DFT results

Calculations on NaMg2InTe4 in I-42m with r²SCAN+rVV10 yield a ρ of 4.09 g/cm³, an energy relative to competing phases of 26 meV per atom and an energy of cohesion of 3.03 eV atom⁻¹. Calculations on the Li2TbYTe4(101) surface in P2/m with r²SCAN+rVV10 (remark: may be polar) yield an E_surf of 0.56 J m⁻². With DFT (r2SCAN), we obtain for Th3IrIn5 in P-62m a ΔHf of -0.57 eV atom⁻¹. Calculations on ZnAl6As4Se4 in P-421m with r²SCAN+rVV10 yield a ρ of 4.02 g/cm³, an energy relative to competing phases of 10 meV per atom and an energy of cohesion of 3.92 eV atom⁻¹. Calculations on Fe2NiPd in Pmma with DFT (r2SCAN) yield a ΔHf of -0.04 eV atom⁻¹. Calculations on Tb15P14 in I4/m with DFT (r2SCAN) yield a ΔHf of -1.82 eV atom⁻¹. With DFT (r2SCAN), we obtain for the La23RuO26(O2)11(10-1) surface in Pm (remark: may be polar) an E_surf of 0.83 J m⁻². With r²SCAN+U, we obtain for Mg15V2O18 in C2 a max. atomic moment of 1.49 Bohr magnetons, a μ_0M_s of 0.00 T and an E(lowest non-FM order) − E(FM) of -67 meV per magnetic atom. With r²SCAN+rVV10, we obtain for GePH4Cl3 in R3m a ΔHf of -0.53 eV atom⁻¹. With r²SCAN+U, scaled to measurement, we obtain for CaWO4 in I41/a a r²SCAN+U emission energy Eem of Mn²⁺ of 2.30 eV. Calculations on the 1T-PtS2(0001) surface in P-3m1 with r²SCAN+rVV10 yield an E_surf of 0.20 J m⁻². With r²SCAN+U, we obtain for Sr7CrTa4V4O24 in Pc a ρ of 6.56 g/cm³ and an energy relative to competing phases of 35 meV per atom. With an optimally tuned hybrid with spin-orbit coupling, we obtain for Tl5GaS4 in Pmmn a theoretical band gap Eg of 1.47 eV. Calculations on CePt8 in R32 with DFT (r2SCAN) yield a cell volume per atom of 17.2 Å³ per atom. Calculations on the (10-12) surface of Ti2Mo3N6 in P63/mcm with DFT (r2SCAN) yield a workfunction of 4.05 eV. Calculations on BaCdAlF7 in P2/c (ion: Mn2+) with a hybrid's calculation of manganese's light (HSE06 ΔSCF on r²SCAN+U's structure, scaled to measurement) yield a luminescence energy of divalent manganese of 2.34 eV. Calculations on B1 BaO with PBE0 yield a net magnetization of 0.00 μB/atom. Calculations on Y6GeV5O24 in I-4m2 with r²SCAN+U (remark: the magnetic order is undecided) yield a net magnetization of 0.03 μB/atom. Calculations on NaCuHfSe3 in Pnma with DFT (r2SCAN) yield a shear elastic modulus of 19 GPa and a Young modulus of 48 GPa. With r²SCAN, from the Fermi surface, we obtain for Co3AlSi4 in R-3m a ⟨ωp⟩ of 4.44 eV. Calculations on the Sc2BC2(001) surface in I4/mmm with the study of adsorption in HSE06 (starting from r²SCAN's structures) yield a HSE06 ΔE_ads(H) of -0.12 eV. Calculations on FeSi-type CrGe with DFT-PBEsol yield a ρ of 7.97 g/cm³, an energy relative to competing phases of 65 meV per atom and a density of states at the Fermi energy of 0.97 per eV per atom. Calculations on CaRh3Be2 in P6/mmm with DFT (r2SCAN) yield a ρ of 7.18 g/cm³, an energy of cohesion of 4.84 eV atom⁻¹ and a density of states at the Fermi energy of 0.47 per eV per atom. Calculations on the SmNi2Si2(103) surface in I4/mmm (without spin polarization) with DFT (r2SCAN) yield a workfunction of 4.02 eV.